First-principles data

CH2N4 (P1), at 6 GPa by HISS => calculated band gap 6.3 eV
Hf3Zn2In (P4/mmm, #123) by PBEsol => density of states within about 0.2 eV of the Fermi level 0.737 states/eV per atom, shear modulus (Hill average) 54.87 GPa, Young's modulus (Hill average) 142.0 GPa, elastic constant C11 165.9 GPa, elastic constant C12 93.03 GPa, elastic constant C13 87.32 GPa
Ba2CdO3 (Immm, #71) by SCAN+rVV10 => formation energy -2.3 eV/atom
Ti2CuAl3 (R-3m, #166), biaxially strained by +2.25% in the (11-20) plane by LDA => calculated band gap 0.0 eV
Ir2Rh (Immm, #71), lattice parameters set to Ir2Ni values by r²SCAN => calculated band gap 0.0 eV
MgAgZn2 (I-4m2, #119) by r²SCAN => lowest optical phonon at the zone centre (negative if imaginary) 103.1 cm⁻¹
RbIrS2 (R-3m, #166) by PBEsol => calculated smallest direct gap 1.331 eV
ZnAg2SiS4 (Pmn21, #31) by B3LYP => calculated smallest direct gap 2.872 eV [experimental value: ZnAg2SiS4 (monoclinic, Pc): band gap = 3.28 eV (direct)]
fluorite-type SrCl2 (Fm-3m), -3% biaxial strain in the (001) plane by optB88-vdW => volume 27 Å³/atom [experimental value: unstrained SrCl2 (Fm-3m): volume = 28.23 Å³/atom (diffraction)]
BeZn5Te6 (P3m1, #156) by TASK => calculated band gap 2.8 eV
Mg2CdZnTe4 (Cm, #8), uniaxially strained by -0.75% along [010] by HSE06 => calculated smallest direct gap 2.298 eV
Mg6ZnS2Se5 (R3m, #160) by PBEsol => volume 25 Å³/atom
Mg2LuZn4 (I4/mmm, #139) by r²SCAN => volume 18 Å³/atom
SnSi3 (R-3m, #166), biaxially strained by -3% in the (0001) plane by HSE12s => energy relative to the unstrained cell 25.86 meV/atom, mean in-plane stress, positive in tension -6.380 GPa
C40 TaGe2, pressure: 10 GPa by PBEsol => lowest optical phonon at the zone centre (negative if imaginary) 76.05 cm⁻¹
K2HgSiS4 (I-42m, #121) by WC => calculated smallest direct gap 1.608 eV